Simulation summary

crystal, space group, case, functional, remark, result, experimental value
monoclinic ordered In0.25Ga0.75Sb, "Pm, monoclinic", -, MACE-MPA-0+D3(BJ) (machine-learned potential), -, polycrystalline shear modulus in the Voigt-Reuss-Hill approximation 24.18 GPa; Young's modulus (Voigt–Reuss–Hill average) 62.80 GPa; Voigt-Reuss-Hill Poisson ratio ν_VRH 0.299; HV (empirical estimate) 3.651 GPa; longitudinal sound speed in the polycrystalline material 3.879 km s⁻¹; polycrystalline shear wave velocity 2.079 km s⁻¹, -
RbO2Cl, C2/c, -, MACE-MPA-0 (machine-learned potential), doubtful: it relaxed to a cell whose proportions differ from the given one's by over 8%, minimum optical phonon frequency ω_min at the Γ point (imaginary modes negative) 40.21 cm^-1, -
trigonal Ag1 F6 Pb1 Rb1, "P312, trigonal", -, hybrid DFT (HSE06), -, bulk modulus B 19 GPa, -
triclinic Ga1 In3 O12 Sc4, "P-1, triclinic", -, MACE-MPA-0 (machine-learned potential), -, polycrystalline shear modulus in the Voigt-Reuss-Hill approximation 46.97 GPa; Young's modulus (Voigt–Reuss–Hill average) 127.3 GPa; Voigt-Reuss-Hill Poisson ratio ν_VRH 0.356; longitudinal sound speed in the polycrystalline material 6.168 km s⁻¹; polycrystalline shear wave velocity 2.919 km s⁻¹; elastic Debye temperature θD 429.0 K, -
hexagonal Ag2 Cu3 In1, "P-62m, hexagonal", -, DFT-PBEsol, -, intrinsic resistivity at 300 K 6.9 μΩ cm, -
tetragonal Ge1 Sc4 Sn3 Ta4, "I4mm, tetragonal", -, DFT-PBEsol, -, density of states N(E) averaged over approximately EF ± 0.4 eV 0.738 states/eV per atom, -
tetragonal Al2 As1 In2 P3, "P-4m2, tetragonal", +3% uniaxial strain along [110], PBEsol+D3(BJ), -, calculated bandgap 1.00 eV, -
rhombohedral F6 K1 Rh1, "R-3, rhombohedral", at 20 GPa, DFT-PBEsol, -, mean atomic volume 10.3 A^3/atom, -
3R-molybdenum ditelluride, -, -, r²SCAN+rVV10, doubtful: two programs disagree under rVV10, c-axis phonon thermal conductivity κph at room temperature 2.107 W/m·K, "MoTe2 (P63/mmc): thermal conductivity = 2.5 W/(m K) (single crystal, along c, 300 K, TDTR)"
monoclinic titanium(IV) nitride (Ti3N4), "C2/m, monoclinic", -, DFT-PBEsol, -, mean atomic volume 10.4 A^3/atom, -
hexagonal Pd5 Pt1, "P-6m2, hexagonal", on the lattice of PtAg5, hybrid DFT (HSE06), -, calculated bandgap 0.00 eV, -
Ruddlesden-Popper Sr3Fe2O6, "I4/mmm, tetragonal", -, r²SCAN+rVV10, not the ground state, magnetic moment per atom 0.85 μB per atom, -
rhombohedral Hf2 Rh1 Ti3, "R-3m, rhombohedral", -, DFT-PBEsol, -, intrinsic resistivity at 300 K 72.6 μΩ cm, -
orthorhombic boron nitride (BN), "Fmm2, orthorhombic", +4.5% shear strain between [001] and [100], rSCAN, -, calculated minimum direct energy gap 5.188 eV, "BN (hexagonal (h-BN), P63/mmc): smallest direct gap = 6.45 eV (film, doped, 300 K, photocurrent excitation spectroscopy)"
monoclinic Al1 Cu2 In1 O4, "C2/m, monoclinic", -, r²SCAN-L, -, conduction-band effective mass 0.54 m0, -
SrPt2GaAl, I-4m2, -, MS0, -, density of states N(E) averaged over approximately EF ± 0.2 eV 0.459 states/eV per atom, -